With PBEsol, we obtain for trigonal Ti2TaW3 (P3m1, trigonal) a volume of 16.0 Å³ per atom.

With PBEsol, we obtain for PbSi5GeC5 (Cm) a volume of 12.9 Å³ per atom.

Calculations on Ti3VO8 (Cm) with SevenNet-0 (machine-learned potential) yield a volume of 12.2 Å³ per atom.

With PET-OMat-S (machine-learned potential), we obtain for monoclinic HfZrTi3MoN6 (Cm, monoclinic) a volume of 10.5 Å³ per atom.

With PBEsol, we obtain for tetragonal MgGeP2 (I-42d, tetragonal) a volume of 21.9 Å³ per atom.

Calculations on orthorhombic Cd2Hg3SeTe4 (Imm2, orthorhombic) with PBEsol yield a volume of 33.3 Å³ per atom.

As measured, CrSi2 (P6422) has a volume of 12.02 Å³/atom (diffraction). Calculations on tetragonal CrSi2 (I4/mmm, tetragonal) with SevenNet-l3i5 (machine-learned potential) yield a volume of 11.9 Å³ per atom.

Calculations on monoclinic MgCdZn4O6 (Cm, monoclinic) with PBE yield a volume of 13.0 Å³ per atom.